DFT results

barium strontium mercury arsenide (BaSrHgAs2) (#36); r2SCAN0+SOC; theoretical lowest direct bandgap: 1.385 eV
In4As2PSb (#82), -1% (001) biaxial strain; DFT (PBEsol); elastic strain energy: 1.334 meV/atom; mean in-plane stress σ∥ (positive = tensile): -0.747 GPa
Ba2WO5 (Pnma), +2% uniaxial strain along [001]; DSH; theoretical lowest direct bandgap: 5.548 eV [experimental value: unstrained Ba2WO5 (Pnma): band gap = 3.9 eV (powder, UV-vis diffuse reflectance)]
Sr2Ru2NiIrAs4 (#21), -3.6% (010) biaxial strain; r2SCAN meta-GGA; mean atomic volume: 19.2 Å³ per atom
La2SnN (R-3m); r2SCAN meta-GGA; heat of formation: -1.10 eV/atom
In4N2PAs (#121); r2SCAN meta-GGA; frequency of the lowest Γ-point optical mode (negative values denote imaginary frequencies): 80.75 cm^-1
Sc2SeS (#160); PET-OMAD-S (machine-learned potential); C44: 70.35 GPa; Hill-averaged Poisson ratio: 0.253; longitudinal sound speed in the polycrystalline material: 6.182 km/s; S-wave velocity of the polycrystalline material: 3.553 km/s; elastic Debye temperature θD: 444.4 K
cubic spinel ZnGa2O4, at p = 1.5 GPa; revPBE0; theoretical electronic band gap: 5.18 eV
NaAg2BiBr3Cl3 (#1); r2SCAN meta-GGA; lattice constant a: 7.004 Å; length of lattice vector b: 7.182 Å; cell length c: 7.569 Å; ρ_calc: 4.667 g/cm^3; mean distance to the closest neighbouring atom: 2.716 Å; minimum first-shell distance around Ag: 2.665 Å
Pb5S2Se2Te (#160); HISS (remark: doubtful); electron band mass: 0.16 m_0
BeHg2TeSe2 (Cmc21); DFT (PBEsol); ω_max(Γ) of the simulation cell: 500.1 cm^-1; ΔH_mix relative to BeHg2Te3 (Cmc21) and BeHg2Se3 (Cmc21): 14.48 meV/atom; hole conductivity effective mass (directional harmonic mean): 0.121 m_0
post-perovskite CaSnO3; r2SCAN meta-GGA; heat of formation: -2.50 eV/atom